Compound  Symmetry  Case  Theory  Remark  Result  observed
AuGaGeSe4  I-4  -  r2SCAN meta-GGA  -  lowest optical phonon frequency at Γ (imaginary shown as negative) 30.28 1/cm  -
MgHfN2  P3m1  biaxially strained by -1.5% in the (11-20) plane  HSE06 hybrid DFT  -  calculated VBM–CBM gap 3.47 eV  -
Ag5Al4  I4/mmm  -  r2SCAN meta-GGA  -  mean atomic volume 16.4 A^3/atom  -
Cd4S3Te  Cmmm  -  DFT (PBEsol)  -  bulk modulus B0 74 GPa  -
BaPdSb  P63/mmc  -  r2SCAN meta-GGA  -  mean atomic volume 30.2 A^3/atom  -
FePt2  I41/amd  spins ferromagnetic  HSE06 hybrid DFT  -  net magnetization 1.40 Bohr magnetons per atom  -
C9H8BrNS  P-1  pressurized to 0.5 GPa  HSE06+D3  doubtful: the cells may differ in a second way, such as a distortion that only some of them made, so their differences needn't come from the stated change  calculated min. direct gap 3.048 eV  -
TaNbGe  P-62m  -  r2SCAN meta-GGA  -  calculated VBM–CBM gap 0.00 eV  -
Sc4GeSe3  P2/c  -3% biaxial strain in the (001) plane  r2SCAN meta-GGA  -  mean atomic volume 20.0 A^3/atom  -
Ni3Au2AgGa2  Amm2  -  OFR2  doubtful: it includes the strain energy of another functional's geometry  ΔHf -0.04 eV/atom  -
CuAlSeTe  R3m  -  r²SCAN+rVV10  -  calculated VBM–CBM gap 0.00 eV  -
InAlN2  Pca21  -  GLLB-SC  -  conduction-band effective mass 0.22 mₑ  -
KSc2NbO6  R3  -  AM05  -  calculated min. direct gap 3.533 eV  -
lead metastannate  P4/mbm  -  DFT (PBEsol)  -  mean atomic volume 13.5 A^3/atom  PbSnO3 (Fd-3m): volume = 15.39 Å³/atom (diffraction)
Hf3B2N  P-3m1  -  r2SCAN meta-GGA  -  mean atomic volume 13.1 A^3/atom  -
LaZnAl2Ge  I4mm  -  DFT (PBEsol)  -  calculated VBM–CBM gap 0.00 eV  -
HfMoSi2C4  P3m1  -  r²SCAN+SOC  -  ΔHf 0.07 eV/atom  -
δ-tungsten trioxide  -  -  DFT (PBEsol)  doubtful  conduction-band effective mass 0.44 mₑ  WO3 (P21/c): electron mass = 0.9 m_e (298 K, approximate value)
bcc silicon  -  -  MACE-MPA-0 (machine-learned potential)  -  mean atomic volume 14.4 A^3/atom  Si (Fd-3m): volume = 20.02 Å³/atom (diffraction)
Co3AlS4  I-42m  -  r2SCAN meta-GGA  -  net magnetization 1.00 Bohr magnetons per atom  -
Ti2TaCu6  P6/mmm  pressurized to 1.5 GPa  vdW-DF-cx  -  N(E) within ~0.2 eV of EF 0.495 states/eV per atom  -
BeFeSi  I4mm  -  SevenNet-l3i5+D3(BJ) (machine-learned potential)  -  lowest optical phonon frequency at Γ (imaginary shown as negative) 271.5 1/cm  -
Pb2STe  Cmmm  -  DFT (PBEsol)  doubtful: it relaxed to a cell whose proportions differ from the given one's by over 8%  calculated VBM–CBM gap 0.19 eV  -
TiAgGe2  P4/nmm  -  HSE06 hybrid DFT  -  N(E) within ~0.2 eV of EF 0.442 states/eV per atom; arithmetic mean of the Voigt and Reuss shear moduli 59.77 GPa; Young's modulus (Voigt–Reuss–Hill average) 153.2 GPa; single-crystal elastic constant C11 187.6 GPa; single-crystal elastic constant C12 115.1 GPa; single-crystal elastic constant C13 73.19 GPa  -